{"compound": "CoFe", "space_group": "Pm-3m", "system": "+2% uniaxial strain along [111]", "method": "DFT-LDA", "V/N [Å3/atom]": 10.7, "experiment": "unstrained CoFe (Pm-3m): volume = 11.66 Å³/atom (diffraction)"}
{"compound": "TaNO", "space_group": "C2/m", "system": "+1.5% uniaxial strain along [010]", "method": "GGA-PBEsol", "V/N [Å3/atom]": 13.5, "experiment": "unstrained TaNO (C2/m): volume = 13.51 Å³/atom (diffraction)"}
{"compound": "ordered WS0.5SeTe0.5", "space_group": "P3m1", "system": "P3m1-type order, 10% pairs of dissimilar atoms", "method": "rev-vdW-DF2", "V/N [Å3/atom]": 21.1}
{"compound": "Ti5NbC3N3", "space_group": "Cm", "system": "-0.8% strain applied along the [100] axis", "method": "GFN1-xTB (tight binding)", "V/N [Å3/atom]": 9.0}
{"compound": "TiW", "space_group": "Cmmm", "system": "+1.6% (010) biaxial strain", "method": "EAM (force field)", "V/N [Å3/atom]": 17.1}
{"compound": "TiSiO4 (titanium orthosilicate)", "space_group": "Pmma", "method": "SevenNet-0 (machine-learned potential)", "V/N [Å3/atom]": 20.8}
{"compound": "ordered Ba3Si0.5Ge0.5O5", "space_group": "I-42m", "system": "+1% (110) biaxial strain", "method": "GGA-PBEsol", "V/N [Å3/atom]": 17.0}
{"compound": "Sr5Hg4Al", "space_group": "P4/mmm", "method": "GGA-PBEsol", "remark": "doubtful", "V/N [Å3/atom]": 30.2}
{"compound": "BaZnOS (barium zinc oxysulfide)", "space_group": "Cmcm", "system": "-1% strain applied along the [100] axis", "method": "r²SCAN", "V/N [Å3/atom]": 19.4, "experiment": "unstrained BaZnOS (Cmcm): volume = 19.47 Å³/atom (240 K, diffraction)"}
{"compound": "Rb2CuCl4 (rubidium tetrachlorocuprate)", "space_group": "Cmce", "system": "-1% (001) biaxial strain", "method": "SevenNet-0 (machine-learned potential)", "V/N [Å3/atom]": 29.4, "experiment": "unstrained Rb2CuCl4 (Cmce): volume = 28.70 Å³/atom (diffraction)"}
{"compound": "D023 hafnium trialuminide", "space_group": "I4/mmm", "method": "optB88-vdW", "V/N [Å3/atom]": 17.2}
{"compound": "IrPdNiSi6", "space_group": "Imm2", "method": "PET-OMat-S (machine-learned potential)", "V/N [Å3/atom]": 14.9}
{"compound": "ordered SnHf0.5Zr0.5O3", "space_group": "P4/mmm", "method": "r²SCAN", "V/N [Å3/atom]": 14.1}
{"compound": "CaMg4Sc", "space_group": "F-43m", "method": "r²SCAN", "V/N [Å3/atom]": 25.6}
{"compound": "HoMn12B6", "space_group": "R-3m", "method": "GGA-PBE", "V/N [Å3/atom]": 10.3}
{"compound": "Zn3P2 (zinc phosphide)", "space_group": "Ia-3", "system": "+2% (001) biaxial strain", "method": "PET-MAD-S 1.6+D3(BJ) (machine-learned potential)", "V/N [Å3/atom]": 18.2, "experiment": "unstrained Zn3P2 (P42/nmc): volume = 18.59 Å³/atom (diffraction)"}
{"compound": "GeSiO4", "space_group": "P21212", "method": "GGA-PBE", "V/N [Å3/atom]": 8.7}
{"compound": "bcc cobalt", "method": "SevenNet-0 (machine-learned potential)", "V/N [Å3/atom]": 10.9, "experiment": "Co (Fm-3m): volume = 11.13 Å³/atom (291 K, diffraction)"}
{"compound": "ordered YGa0.5Al0.5N2", "space_group": "P3m1", "method": "SevenNet-l3i5 (machine-learned potential)", "V/N [Å3/atom]": 14.8}
{"compound": "HfTiMo2S8", "space_group": "C2/m", "method": "PET-MAD-S 1.6 (machine-learned potential)", "V/N [Å3/atom]": 19.5}
{"compound": "Rh4PbAs", "space_group": "R-3m", "method": "GGA-PBEsol", "V/N [Å3/atom]": 17.1}
{"compound": "Ni2B (dinickel boride)", "space_group": "I4/mcm", "method": "GGA-PBEsol", "V/N [Å3/atom]": 8.5, "experiment": "volume = 8.82 Å³/atom (diffraction)"}
{"compound": "TaMoCo6", "space_group": "P4/mmm", "method": "GGA-PBEsol", "V/N [Å3/atom]": 11.4}
{"compound": "MoSeTe", "space_group": "P-6m2", "system": "-3% biaxial strain in the (0001) plane", "method": "DFT-LDA", "V/N [Å3/atom]": 20.5}
{"compound": "Ba2TiSnO6", "space_group": "Pmm2", "system": "-1% (001) biaxial strain", "method": "GGA-PBE", "V/N [Å3/atom]": 13.8}
{"compound": "MgBa2TeO6", "space_group": "Fm-3m", "method": "MACE-MPA-0 (machine-learned potential)", "V/N [Å3/atom]": 14.0}
{"compound": "Be10ZnCdO12", "space_group": "P1", "system": "+2% biaxial strain in the (010) plane", "method": "GGA-PBE", "V/N [Å3/atom]": 8.3}
{"compound": "As2Sb2SeSTe4", "space_group": "Imm2", "method": "GGA-PBE", "V/N [Å3/atom]": 28.0}
{"compound": "Sr2TiRuO6", "space_group": "I4/m", "system": "+0.5% (100) biaxial strain", "method": "MACE-MPA-0 (machine-learned potential)", "V/N [Å3/atom]": 12.5}
{"compound": "MnS (manganese(II) sulfide)", "space_group": "R-3m", "system": "+1.6% strain applied along the [0001] axis", "method": "PBE+rVV10L+U", "V/N [Å3/atom]": 18.0, "experiment": "unstrained MnS (F-43m): volume = 21.95 Å³/atom (diffraction)"}
{"compound": "rock-salt germanium carbide", "method": "GGA-PBEsol", "V/N [Å3/atom]": 10.2}
{"compound": "TaWCN", "space_group": "Pmm2", "system": "+1.5% strain applied along the [001] axis", "method": "PET-OMat-S (machine-learned potential)", "V/N [Å3/atom]": 10.9}